Calculated properties

With DFT-PBEsol, we obtain for RbAg3Se2 (P-3m1) a c<sub>33</sub> of 10.16 GPa, a c<sub>44</sub> of 10.50 GPa, a Poisson's ratio ν<sub>H</sub> in the Hill approximation of 0.245, a longitudinal wave velocity of the polycrystalline aggregate of 2.154 km s⁻¹, a transverse wave speed c<sub>T</sub> in a polycrystalline solid of 1.252 km s⁻¹ and a Θ<sub>D</sub> (elastic) of 133.3 K.

With DFT-r2SCAN, we obtain for the neutral point defect V<sub>O</sub> (site 6 of 8) in Mg<sub>3</sub>Cd<sub>2</sub>Zn<sub>3</sub>O<sub>8</sub> (P3m1) (pure-element reservoirs, 64-atom supercell) an energy of formation of 4.31 eV.

With PET-OMAD-S+D3(BJ) (machine-learned potential), we obtain for the neutral point defect V<sub>S</sub> (site 4 of 4) in Cd<sub>4</sub>ZnS<sub>4</sub>Te (Cm) (pure-element reservoirs, 30-atom supercell) an energy of formation of 2.98 eV.

Calculations on a (110)-oriented surface of V<sub>3</sub>Au<sub>2</sub> (I4/mmm) (6.5 Å thick film) with DFT-PBEsol yield a density of states within about 0.2 eV of the Fermi energy of 0.777 states/eV per atom.

Calculations on Sr<sub>3</sub>Cu<sub>2</sub>In<sub>4</sub> (C2/m) with DFT-r2SCAN yield an atomic volume of 27.2 A^3/atom.

Calculations on a (100)-oriented surface of ordered Mg<sub>0.5</sub>Cd<sub>0.5</sub>S (P-4m2) (18.3 Å thick film) with MACE-MPA-0 (machine-learned potential) yield a surface energy σ of 0.44 J/m².

Calculations on GST124 (R3m) with CAM-B3LYP yield a calculated largest spacing between adjacent energy levels near the Fermi level of 2.491 eV and a calculated energy gap between occupied and unoccupied states of 2.491 eV.

Calculations on the neutral point defect V<sub>Fe</sub> (site 4 of 4) in Fe<sub>13</sub>Co<sub>3</sub> (P4/mmm) (calculated in a cell of 32 atoms) with DFT-r2SCAN yield a density of states within about 0.4 eV of the Fermi energy of 0.535 states/eV per atom, a spin polarization near E<sub>F</sub> of -50.56 %, a net spin magnetic moment per cell of 77.76 μ_B and a maximum local spin moment of 2.945 μ_B.

With TM, we obtain for a (100)-oriented surface of bismuth(III) phosphate (Cmcm) (7.0 Å thick film) a VBM depth below vacuum of 6.17 eV.

Calculations on the (110) surface of AgInSn (F-43m) (7.0 Å film) with GAM yield a work function of 4.06 eV.

Calculations on a (110)-oriented surface of ScNi<sub>5</sub>Al<sub>4</sub> (P4/mmm) (6.1 Å thick film) with DFT-r2SCAN yield a surface energy σ of 1.62 J/m².

With DFT-PBEsol, we obtain for the point defect Co<sub>Cu</sub> in Cu<sub>2</sub>MnGeSe<sub>4</sub> (I-42m) (1/8 substitution) a substitution energy E<sub>sub</sub> of 0.98 eV.

With DFT-r2SCAN, we obtain for Fe<sub>4</sub>Pt<sub>4</sub>Ni (I4/mmm) a magnetic moment of 1.66 μ_B/atom.

With DFT-r2SCAN, we obtain for the neutral point defect V<sub>Ni</sub> in NiAgAl<sub>3</sub> (R3m) (calculated in a cell of 35 atoms) a mean radial shift ⟨Δr⟩ of the defect's first neighbours (negative if inward) of 0.021 angstrom and a maximum host-atom displacement Δr<sub>max</sub> of 0.179 angstrom.

Calculations on the (10-10) surface of YNi4Ga2Al (R-3m) (4.6 Å film) with DFT-PBEsol yield a work function of 4.14 eV.

Calculations on SrCo<sub>2</sub>PAs (I4mm) with DFT-HSE06 yield a calculated band gap of 0.00 eV.

Calculations on the point defect Y<sub>Nb</sub> in A15 niobium-germanium (Pm-3n) (1/24 substitution) with DFT-HSE06 yield a substitution energy E<sub>sub</sub> of 1.31 eV.

With PBEsol+DMFT, we obtain for MnCo3Al2 (P4/mmm) a largest long-lived d-shell local moment in the paramagnetic state of 3.360 μ_B and a highest instantaneous on-site magnetic moment of the d electrons of 3.561 μ_B.

With PET-OMAD-S (machine-learned potential), we obtain for the point defect Ti<sub>Hf</sub> (6-fold site) in Hf<sub>2</sub>Ir (Fd-3m) (1/16 substitution) a substitution energy E<sub>sub</sub> of -0.04 eV.

Calculations on Au substituting for Mg in MgBeZn2O4 (I-42m) (1 in 4) with DFT-r2SCAN yield a net spin magnetic moment per cell of 0.919 μ_B and a maximum local spin moment of 0.329 μ_B.

Calculations on Rb<sub>2</sub>NaZrOF<sub>5</sub> (I4mm) with SevenNet-l3i5+D3(BJ) (machine-learned potential) (remark: without LO-TO splitting) yield a highest optical phonon frequency at Γ of 791 cm⁻¹.

With HSEsol, we obtain for the point defect Al<sub>Sn</sub> in alpha-tin (6.25% Al doping) a density of states within about 0.4 eV of the Fermi energy of 0.165 states/eV per atom.

With DFT-PBEsol, we obtain for Ge<sub>4</sub>SeTe<sub>2</sub>S (Cm) a Te–neighbour distance averaged over the 6 closest atoms of 2.923 angstrom and a S–neighbour distance averaged over the 6 closest atoms of 2.876 angstrom.

Calculations on a two-dimensional structure of ordered MoSe<sub>1.5</sub>Te<sub>0.5</sub> (Pm) (1-layer slab) with rVV10 (remark: doubtful: the gap is so narrow that the bands may be crossed or inverted) yield a calculated direct band gap of 0.266 eV. In the lab, MoSe1.5Te0.5 (alloy, P63/mmc) shows an optical gap of 1.42 eV (1 layer, photoluminescence peak).